{"compound": "Tl4C2TeSe", "space_group": "R3m, #160", "method": "PBE+D3(BJ)", "volume [Å³/atom]": 25.9}
{"compound": "La2FeCoSi2", "space_group": "P-4m2, #115", "system": "biaxially strained by -2.25% in the (001) plane", "method": "GGA-PBEsol", "volume [Å³/atom]": 18.7}
{"compound": "NbRhCoAg", "space_group": "Pmmm, #47", "method": "MACE-MPA-0 (machine-learned potential)", "volume [Å³/atom]": 14.8}
{"compound": "SrPbAsI", "space_group": "Pmm2, #25", "method": "rVV10", "volume [Å³/atom]": 46.5}
{"compound": "alpha-Cs3Sb2Cl9", "space_group": "P321, #150", "system": "biaxially strained by -1.5% in the (11-20) plane", "method": "SevenNet-0+D3(BJ) (machine-learned potential)", "volume [Å³/atom]": 33.0, "experiment": "unstrained Cs3Sb2Cl9 (P321): volume 33.68 Å³/atom (diffraction)"}
{"compound": "CuPt-ordered GaP0.5As0.5", "method": "PET-MAD-S 1.6 (machine-learned potential)", "volume [Å³/atom]": 21.6}
{"compound": "ordered NiGe0.5Si0.5", "space_group": "Pmn2_1, #31", "system": "-1.2% [100] uniaxial strain", "method": "SevenNet-0 (machine-learned potential)", "volume [Å³/atom]": 12.9}
{"compound": "ordered In0.5Al1.5O3", "space_group": "Cm, #8", "system": "biaxially strained by -1.5% in the (100) plane", "method": "GGA-PBEsol", "volume [Å³/atom]": 10.5}
{"compound": "wurtzite GaAs", "space_group": "P6_3mc, #186", "system": "+1.2% [11-20] uniaxial strain", "method": "GGA-PBE", "volume [Å³/atom]": 24.1, "experiment": "unstrained GaAs (F-43m): volume 22.59 Å³/atom (diffraction)"}
{"compound": "Cu3ZnO4", "space_group": "Cmmm, #65", "method": "GGA-PBEsol", "volume [Å³/atom]": 9.3}
{"compound": "ZnCd5Te6", "space_group": "P31m, #157", "method": "PET-MAD-S 1.6 (machine-learned potential)", "volume [Å³/atom]": 34.0}
{"compound": "BaSrNb2O6", "space_group": "P4/mmm", "system": "+1% biaxial strain in the (100) plane", "method": "SevenNet-l3i5 (machine-learned potential)", "volume [Å³/atom]": 14.2}
{"compound": "PbSnS2", "space_group": "Imma, #74", "method": "GGA-PBEsol", "volume [Å³/atom]": 24.7}
{"compound": "PtCdPb", "space_group": "P-43m, #215", "method": "SevenNet-l3i5 (machine-learned potential)", "volume [Å³/atom]": 24.8}
{"compound": "Li2PbIn", "space_group": "Fm-3m, #225", "method": "PET-OMat-S (machine-learned potential)", "volume [Å³/atom]": 21.0}
{"compound": "Ti3AlC2", "space_group": "P6_3/mmc, #194", "system": "biaxially strained by +0.5% in the (0001) plane", "method": "PET-MAD-S 1.6 (machine-learned potential)", "volume [Å³/atom]": 12.9}
{"compound": "YAlIn2N4", "space_group": "Pmm2, #25", "method": "MACE-MPA-0 (machine-learned potential)", "volume [Å³/atom]": 12.5}
{"compound": "Bi2Sb2SeTe5", "space_group": "R3m, #160", "system": "biaxially strained by -2.25% in the (0001) plane", "method": "MACE-MPA-0+D3(BJ) (machine-learned potential)", "volume [Å³/atom]": 31.2}
{"compound": "orthorhombic LaInO3", "space_group": "Pnma", "system": "+0.75% uniaxial strain along [010]", "method": "GGA-PBE", "volume [Å³/atom]": 14.5, "experiment": "unstrained LaInO3 (Pnma): volume 13.97 Å³/atom (295 K, diffraction)"}
{"compound": "LiInSe2", "space_group": "P3m1, #156", "method": "GGA-PBEsol", "volume [Å³/atom]": 25.7}
{"compound": "TiTaW2Co12", "space_group": "Amm2, #38", "system": "biaxially strained by -1.5% in the (001) plane", "method": "PET-OMat-S (machine-learned potential)", "volume [Å³/atom]": 11.4}
{"compound": "CoNi3Si8", "space_group": "Pmmm, #47", "system": "biaxially strained by +1.5% in the (001) plane", "method": "r²SCAN", "volume [Å³/atom]": 13.0}
{"compound": "MgZn2S2Se", "space_group": "P3m1, #156", "method": "GGA-PBE", "volume [Å³/atom]": 22.3}
{"compound": "Nb2CN", "space_group": "Imma, #74", "method": "PET-OMat-S (machine-learned potential)", "volume [Å³/atom]": 11.3}